Li3Ga2O3(BO3) (space group #36), (010)-oriented surface by r²SCAN+rVV10 => surface energy γ 0.8 J/m²
Mg5Rh2Pd(100) (space group #139) by RPA, on RPBE's structures => adsorption energy of CO in the random phase approximation -1.74 eV
garnet-type Ca3Lu2Ge3O12 by r2SCAN meta-GGA => magnetic moment 0.0 μB/atom
Ca4SnS5 (space group #12), H interstitial (H_i) by r²SCAN, against HSE06's band edges => donor level below the CBM 1.44 eV, acceptor ionisation energy (EA − EV) 1.23 eV, deepest defect transition level, from the nearer of the VBM and CBM 1.23 eV, formation energy of H_i⁺ at the VBM 0.75 eV
Ni16TlAl10P2(001) (space group #123), no spin by r2SCAN meta-GGA => surface energy γ 0.2 J/m²
SrIr2P2 (space group P3221) by HSE06 hybrid DFT => computed direct gap Eg^dir 0.62 eV, computed Eg^SOC 0.51 eV
Pb3BiTe4 (space group Pm-3m) by r2SCAN meta-GGA => atomic volume 35 Å³ per atom
Ru4IrSi5 (space group #166) by r2SCAN meta-GGA => shear elastic modulus 106 GPa, elastic modulus (E) 283 GPa
TaNiPt2(213) (space group #139), no spin by r2SCAN meta-GGA => surface energy γ 2.6 J/m²
Na2H4TeO6 (disodium tetrahydrogen orthotellurate) (space group #12) by r²SCAN+rVV10 => magnetic moment 0.0 μB/atom
Cs2La6Te9 (space group P63/mcm), (0001) surface by r²SCAN+rVV10 => surface energy γ 0.3 J/m²
LaBiAl2O6 (space group #26) by HSE06 hybrid DFT => computed energy band gap 5.1 eV
SrBeF4 (space group P21/c) by r2SCAN meta-GGA => atomic volume 12 Å³ per atom
LiCuZnSiS4 (space group #7), Ni dopant on a Cu site (NiCu) by the study of a defect (r²SCAN, along one configuration coordinate) => width of the acceptor-related luminescence band at room temperature 0.31 eV, HR factor of the defect 7.4
Sn3GeO8 (space group #65) by the study of doping limits (r²SCAN, against HSE06's band edges) => E_pin(p-type) − E_VBM 0.83 eV, n-type doping limit below the CBM -2.12 eV
Na2ZnNiO4 (space group #10) by r2SCAN meta-GGA => heat of formation -1.4 eV atom⁻¹
Ti2MoHg (space group #225) by r²SCAN+rVV10 => incompressibility 164 GPa
Ti8Nb3SbO26 (space group #10) by HSE06 hybrid DFT => computed direct gap Eg^dir 3.81 eV
Na3SrNb4O12(110) (space group #204) by r2SCAN meta-GGA => surface energy γ 1.3 J/m²
GaAl3O6 (space group P21/m) by r2SCAN meta-GGA => computed energy band gap 4.7 eV; vs measured: GaAl3O6 (alloy, R-3c): band gap 7.88 eV (film, XPS energy-loss onset)
HoErB8 (space group Cmmm) by r²SCAN+rVV10 => atomic volume 10 Å³ per atom
CuCd2GaS4 (space group #8) by HSE06 hybrid DFT => magnetic moment 0.0 μB/atom
InGaAs2 (space group #216) by the study of doping limits (r²SCAN+rVV10, against HSE06's band edges) => E_pin(p-type) − E_VBM -0.70 eV, n-type doping limit below the CBM -0.91 eV
Y2Zr5O13 (space group #1) by r2SCAN meta-GGA => computed energy band gap 4.5 eV
Li2AcInSe4 (space group #40) by DD-RSH-CAM with spin-orbit coupling => computed minimum direct energy gap less the fundamental gap with the dielectric-dependent range-separated hybrid DD-RSH-CAM 0.00 eV
Cu4Be (space group #11) by r2SCAN meta-GGA => ρ 8.09 g/cm^3, formation energy with respect to competing phases 34 meV/atom, electronic density of states at the Fermi level N(EF) 0.29 per eV per atom
Sb2Te2S (space group #166) by HSE06 hybrid DFT => computed energy band gap 0.5 eV
VMnP (space group P4/nmm), (111) surface by r²SCAN+rVV10 => surface energy γ 1.9 J/m²
Hf2GeSiO8 (space group #12), Ag interstitial (Ag_i) by the study of a defect (r²SCAN, against HSE06's band edges) => defect formation energy (DFE) with EF at the center of the band gap, under defect-favoring growth conditions 4.87 eV, interstitial incorporation energy of silver from its elemental phase, with the Fermi level at the centre of the band gap 4.87 eV
C16H19 (space group P-1) by r²SCAN+rVV10 => computed energy band gap 2.5 eV
CaPbSiO5 (space group C2/c), (100) surface by r2SCAN meta-GGA => IP 6.8 eV
SrLa2Cu2O7 (space group I4mm) by r2SCAN meta-GGA => heat of formation -2.4 eV atom⁻¹